Calculated properties

Q: What does GGA-PBE give for InGa$_{3}$AlN$_{5}$ (Cm, #8) (+3% strain applied along the [100] axis)?
A: The mean atomic volume is 12.5 Å³/atom.

Task: estimate the vdW-DF result for face-centered cubic W.
Answer: mean atomic volume 16.8 Å³/atom
In the lab, W (Im-3m) shows a volume of 15.85 Å³/atom (diffraction).

Q: What does DFT-LDA give for rock-salt VO (Fm$\bar{3}$m, #225) (remark: not the ground state; doubtful)?
A: The mean atomic volume is 8.6 Å³/atom.
Measurements on VO (Fm-3m) find a volume of 8.57 Å³/atom (diffraction).

Q: What does MACE-MPA-0 (machine-learned potential) give for Ga2Al3N4As (Imm2)?
A: The mean atomic volume is 13.1 Å³/atom.

Q: What does PBE+D3 give for ZnSnN2 (P-6m2)?
A: The mean atomic volume is 13.8 Å³/atom.

Task: estimate the PBE+D3(BJ) result for MoVS$_{4}$ (P$\bar{6}$m2, #187).
Answer: mean atomic volume 16.9 Å³/atom

Task: estimate the GGA-PBEsol result for CdZn$_{3}$O$_{4}$ (Cm, #8).
Answer: mean atomic volume 12.9 Å³/atom

Task: estimate the GGA-PBE result for WMoS$_{6}$ (Cmmm, #65).
Answer: mean atomic volume 28.1 Å³/atom

Task: estimate the MACE-MPA-0 (machine-learned potential) result for Sr$_{2}$HfSnO$_{6}$ (I4/m, #87) ((001) plane strained biaxially by -1%).
Answer: mean atomic volume 13.6 Å³/atom

Task: estimate the GGA-PBE result for wurtzite CdS.
Answer: mean atomic volume 26.3 Å³/atom
In experiments on it, the volume is 25.12 Å³/atom (diffraction).

Q: What does GGA-PBE give for Ag$_{2}$Hg$_{3}$Cl$_{4}$Br (R3m, #160)?
A: The mean atomic volume is 35.1 Å³/atom.

Q: What does GGA-PBE give for Ru3MnO8 (C2/m) (+3% biaxial strain in the (001) plane)?
A: The mean atomic volume is 10.5 Å³/atom.

Q: What does PET-OMat-S (machine-learned potential) give for RuMoNi6 (P-6m2) (at 2.5 GPa)?
A: The mean atomic volume is 11.6 Å³/atom.

Task: estimate the GFN1-xTB (tight binding) result for InGa$_{2}$As$_{3}$ (P3m1, #156) ((10$\bar{1}$0) plane strained biaxially by +1.6%).
Answer: mean atomic volume 25.0 Å³/atom

Task: estimate the PET-OMat-S (machine-learned potential) result for Li2Cd2NAs (R3m) (at 15 GPa).
Answer: mean atomic volume 14.3 Å³/atom

Q: What does PET-OMat-S (machine-learned potential) give for BiPd (P6$_{3}$/mmc, #194)?
A: The mean atomic volume is 23.3 Å³/atom.
Measurements on BiPd (P63/mmc) find a volume of 22.04 Å³/atom (diffraction).